First-principles data

We ran HSE06@PBE on Ga2AlAs3 (P3m1) and found that its computed Eg (direct) is 1.637 eV.
We ran HSE03 on BaHCl (P63/mmc) and found that its computed Eg (direct) is 4.376 eV.
Experiment gives Si (Cmcm) at ambient pressure a smallest direct gap of 1.39 eV (powder, optical absorption edge). We ran HSE06@PBE on open-framework Si (Si24) (Cmcm) (6 GPa) and found that its computed Eg (direct) is 1.010 eV.
When unstrained InP (sphalerite, F-43m) is measured, the band gap is 1.35 eV (at Γ). We ran GW (G₀W₀@PBE) on zinc-blende InP (F-43m) (+1% (001) biaxial strain) and found that its computed Eg (direct) is 0.766 eV.
We ran PBEsol on tetragonal Br3 Cl3 Ge2 Tl2 (P-4m2) and found that its computed Eg (direct) is 0.213 eV.
When SnF2 (Fm-3m) is calculated with HSE06@PBE, the computed Eg (direct) is 4.429 eV.
We ran GLLB-SC on tetragonal Se2 Si1 (I-42d) and found that its computed Eg (direct) is 3.916 eV.
We ran GLLB-SC on monoclinic gallium aluminum nitride (Ga7AlN8) (Cm) and found that its computed Eg (direct) is 3.294 eV.
When Hf1 La1 N1 O2 (Pnma) is measured, the band gap is 3.35 eV. When orthorhombic Hf1 La1 N1 O2 (I212121) is calculated with r2SCAN, the computed Eg (direct) is 3.080 eV.
When unstrained ScPb2NbO6 (alloy, Pm-3m) is measured, the band gap is 3.2 eV (optical absorption edge). When orthorhombic scandium lead niobium oxide (ScPb2NbO6) (Pmm2) (ε_[010] = +1.6%, uniaxial) is calculated with HSE03, the computed Eg (direct) is 3.304 eV.
When trigonal C8 Si7 Sn1 (P3m1) is calculated with GFN1-xTB (tight binding), the computed Eg (direct) is 2.739 eV.
We ran r2SCAN on rhombohedral Cd1 Pb1 S1 Se1 (R3m) (fixed MgPbSSe cell) and found that its computed Eg (direct) is 1.390 eV.
When orthorhombic As1 Ga1 In1 P1 (Pmm2) is calculated with GW (G₀W₀@PBE), the computed Eg (direct) is 0.809 eV.
When perovskite KMgF3 (Pm-3m) is calculated with HSE06, the computed Eg (direct) is 9.832 eV.
We ran HSE06 on cubic lithium silver selenide (LiAgSe) (F-43m) and found that its computed Eg (direct) is 1.274 eV.
When tetragonal Hf1 N8 Si5 (I-4) is calculated with HSE06@PBE, the computed Eg (direct) is 4.851 eV.
When tetragonal strontium yttrium gallium oxide (SrYGaO4) (I4mm) (4 GPa) is calculated with HSE06@PBE, the computed Eg (direct) is 5.947 eV.
When Ga4AsP3 (P-43m) is calculated with HSE06@PBE, the computed Eg (direct) is 1.903 eV.
When a sheet of CdZnCl4 is calculated with HSE06@PBE, the computed Eg (direct) is 5.344 eV.
When trigonal As3 B1 Ga2 (P3m1) is calculated with HSE06, the computed Eg (direct) is 0.469 eV.
We ran PBEsol+D3(BJ) on an isolated sheet of Ga1 In1 S1 Se1 (+2% uniaxial strain along the shortest lattice vector, other dimensions fixed) and found that its computed Eg (direct) is 1.349 eV.
When rhombohedral Ge9 Si1 (R3m) (shear strain of +1.5% between the [1-100] and [0001] directions) is calculated with LDA, the computed Eg (direct) is 0.160 eV.
When MgLa2TiO6 (P21/c) (+3% biaxial strain in the (001) plane, other dimensions held) is calculated with PBE, the computed Eg (direct) is 3.051 eV.
We ran GW (G₀W₀@PBEsol) on orthorhombic titanium tin oxide (TiSnO4) (Pnc2) and found that its computed Eg (direct) is 4.243 eV.